Computed values

compound  space group  theory  result  experimental value
Sc3Co2Pt  P4/mmm  r2SCAN  on-site magnetic moment m_Co 1.30 μ_B; on-site magnetic moment m_Pt 0.04 μ_B  -
HoAuPb  F-43m  r2SCAN  cell volume per atom 26 A^3/atom  volume 25.27 Å³/atom (diffraction)
Y4Pd2Ga5  P2/m  r2SCAN  free-carrier plasma energy without interband screening 4.07 eV; lowest bare plasma energy over all polarisations 3.20 eV; first (lowest) plasmon energy 13.16 eV; localised surface plasmon Q factor (−ε1/ε2) for 633 nm light 0.42; solar absorptivity of the opaque material 37 %; daylight transmission at 10 nm thickness 29 %  -
Sr2Zn4InAl3  P-4m2  r2SCAN  absolute value of eQV_zz/h at the indium nucleus 110 MHz; position of the highest-frequency peak in the indium NQR spectrum 18.3 MHz  -
MnPt6Cu5  P2/m  r2SCAN  largest magnetic moment from the spin density integrated over an atomic sphere 3.92 μ_B  -
Rb2TiSe3  Cmcm  r²SCAN+SOC  r2SCAN-calculated gap including spin-orbit effects 1.08 eV  -
Ce3Sb2N2  C2/m  r²SCAN shifted to the HSE06 gap  RI at 589 nm (almost normal to the bc plane) 2.58; b-axis refractive index at 589 nm 3.82; refractive index at 589 nm at 5° to the c axis 3.60  -
Ti4Co9  R-3m  r2SCAN  μ0M 0.79 T; P(EF) -20 %  -